Simulation summary

compound & symmetry & method & result & experiment \\
\hline
tetragonal Sn₄GeSbI & I-4m2, No. 119 & r2SCANh & enthalpy of formation -0.02 eV per atom & - \\
tetragonal HgIn & I4₁md, No. 109 & r2SCAN & atomic volume 26.1 Å^3/atom & HgIn (R-3m): volume 24.34 Å³/atom (diffraction) \\
tetragonal FeAl₄N₅(120) & I-4, No. 82 & r2SCAN & IP 5.13 eV & - \\
Y2GeO5 & C2/m & r2SCAN & atomic volume 12.9 Å^3/atom & Y2GeO5 (C2/c): volume 14.09 Å³/atom (300 K, diffraction) \\